Simulation summary

Compound  Space group  Case  experiment  Method  Mean atomic volume [Å³/atom]
Rb₂AgBr₇  I4/mmm, tetragonal  -  -  DFT (PBEsol)  34.2
Zr₅Pt₃  P-4m2, tetragonal  -  -  EAM (force field)  20.6
FePd₂Ni  P2/m, monoclinic  at 12 GPa  -  PET-OMat-S (machine-learned potential)  12.5
LaAg₂O₄  I4₁/a, tetragonal  -0.75% biaxial strain in the (001) plane  -  DFT (PBEsol)  13.3
GaCoF₆  R-3, rhombohedral  -  -  r2SCAN+rVV10  11.2
PbTi₂GeO₆  Fm-3m, cubic  at 8 GPa  -  r2SCAN meta-GGA  11.4
Heusler Ni₂CuSn  -  +2% uniaxial strain along [110]  unstrained Ni2CuSn (Fm-3m): volume 13.05 Å³/atom (diffraction)  r2SCAN+SOC  13.0
MgPtNiIn  F-43m, cubic  +2% uniaxial strain along [111]  -  r2SCAN meta-GGA  15.8
r-TiAl₂  -  -  TiAl2 (Cmmm): volume 16.09 Å³/atom (diffraction)  EAM (force field)  16.6
C₁₀H₁₀Br₂O₂  Cc, monoclinic  -  volume 11.84 Å³/atom (295 K, diffraction)  DFT-LDA  10.0
bcc W  -  -1.5% uniaxial strain along [110]  unstrained W (Im-3m): volume 15.85 Å³/atom (diffraction)  r2SCAN meta-GGA  15.9
Ta₂MnCuPt₁₂  I4/mmm, tetragonal  +0.5% biaxial strain in the (001) plane  -  DFT (PBEsol)  14.9
Cu₂CdSnS₂Se₂  P1, triclinic  P1 order with 50% unlike pairs  -  r2SCAN meta-GGA  22.8
CrIr₃Ru₂  Amm2, orthorhombic  -  -  r2SCAN meta-GGA  13.6
In3AlSb4  Pmm2  -  -  DFT (PBEsol)  33.2
Mg₂AgAl  P6₃/mmc, hexagonal  -  -  SevenNet-l3i5 (machine-learned potential)  19.8